DFT results

Compound, Space group, Case, Method, Remark, Result, expt.
LiYbW₂O₈, "P2/c, No. 13", "N substitutional on O (N_{O}) (site 1 of 4), substituted fraction x = 1/32", r²SCAN, doubtful: it includes the strain energy of another functional's geometry, substitution energy 5.82 eV, -
NiV₂Se₆, "C2/m, No. 12", "As substitutional on Se (As_{Se}) (site 2 of 3), substituted fraction x = 1/18", BEEF-vdW, doubtful: it includes the strain energy of another functional's geometry, substitution energy 1.00 eV, -
EuIrSn₂, "Cmcm, No. 63", "(001) slab, slab thickness = 7.5 Å", GGA-PBEsol, -, computed band gap 0.00 eV, -
SrIrBN, "P4/nmm, No. 129", "O substitutional on N (O_{N}), substituted fraction x = 1/8", HISS, doubtful: the cell isn't fully relaxed, density of states within about 0.4 eV of the Fermi level 0.208 states/eV per atom, -
Ba₂N₂F, "C2/c, No. 15", "(010) slab, slab thickness = 6.2 Å", BLYP, doubtful: it includes the strain energy of another functional's geometry, surface energy 0.55 J/m2, -
Li2O, Fm-3m, "Sn substituting for Li, 1 in 16", B3LYP, doubtful, computed widest gap near the Fermi level 1.323 eV, undoped Li2O (Fm-3m): band gap 8.0 eV
BiTeS, "C2/m, No. 12", -, vdW-DF3-opt2, doubtful: it includes the strain energy of another functional's geometry, formation energy -0.28 eV/atom, -
MgCdZn₃Te₅, "Cm, No. 8", "(010) slab, slab thickness = 8.8 Å", r²SCAN, -, electron affinity 3.26 eV, -